Within r²SCAN, AgIn [C2/m] (-3.6% biaxial strain in (001), no Poisson relaxation) is found to have a theoretical band gap of 0.00 eV.

Within GGA-PBEsol, Hf7V [P-6m2] ((0001) in-plane biaxial strain of -2%) (remark: doubtful) is found to have a volume per atom of 20.3 Å3/atom.

Hg3MgS6Zn2 [P3m1] (-2.25% [0001] uniaxial strain, lateral dimensions fixed) was studied in MACE-MPA-0+D3(BJ) (machine-learned potential), where its E(ε) − E(0) equals 3.951 meV/atom and its uniaxial tensile stress (negative in compression) equals -2.478 GPa.

Cu2Sb [P4/nmm] (+0.75% biaxial strain in the (001) plane) was studied in WC, where its D(E) averaged from about 0.2 eV below to about 0.2 eV above EF equals 0.320 states/eV per atom.

Within rigid-ion Morse (force field), Ba2SrTi3O9 [P-3m1] (-2% uniaxial strain along [11-20]) is found to have an E(ε) − E(0) of 3.938 meV/atom and a uniaxial tensile stress (negative in compression) of -5.106 GPa.

ordered Zn0.5Hg0.5I2 [P-4m2] was studied in PBE0, where its theoretical smallest valence-to-conduction band gap at the same k-point equals 3.172 eV.

C2HfTa [R-3m] was studied in optB88-vdW, where its heat of formation equals -0.94 eV per atom.

MnFe3Pt4 [I4/mmm] was studied in PET-OMat-S (machine-learned potential) (remark: not the ground state), where its stiffness matrix element C44 equals 99.85 GPa, its ν_VRH equals 0.317, its longitudinal acoustic velocity (polycrystalline average) equals 4.298 km/s, its transverse elastic wave velocity in the polycrystal equals 2.226 km/s and its θD from elastic constants equals 306.4 K.

CHfN5Nb5 [P3m1] (under 8 GPa) was studied in TPSS, where its D(E) averaged from about 0.4 eV below to about 0.4 eV above EF equals 0.396 states/eV per atom.

ordered In0.5Ga0.5N [Cm] (-1.5% [010] uniaxial strain) was studied in HSE06@PBE, where its theoretical smallest valence-to-conduction band gap at the same k-point equals 1.306 eV. When In0.5Ga0.5N (alloy, wurtzite, P63mc) is measured, the band gap is 1.75 eV (film, 295 K, optical absorption).

ordered Sn0.25Si0.75 [P-4m2] was studied in GFN1-xTB (tight binding), where its volume per atom equals 24.1 Å3/atom.

Within PET-OMat-S (machine-learned potential), Al4GaN6Y [Cm] ((001) in-plane biaxial strain of +0.5%) is found to have a volume per atom of 12.0 Å3/atom.

NbS4Se2Sn2 [P3m1] was studied in optB86b-vdW, where its D(E) averaged from about 0.2 eV below to about 0.2 eV above EF equals 0.279 states/eV per atom.

wurtzite GaN [P63mc] ((0001) in-plane biaxial strain of -0.75%) was studied in PET-OMat-S (machine-learned potential), where its E(ε) − E(0) equals 1.736 meV/atom and its average in-plane stress (σxx + σyy)/2 (tensile > 0) equals -3.168 GPa.

B6P [R-3m] was studied in HSE06@PBE, where its theoretical smallest valence-to-conduction band gap at the same k-point equals 3.483 eV.

Within PBE0@PBE, ordered GaSe0.25S0.75 [P3m1] ((0001) in-plane biaxial strain of -2.4%) is found to have a theoretical band gap of 2.98 eV.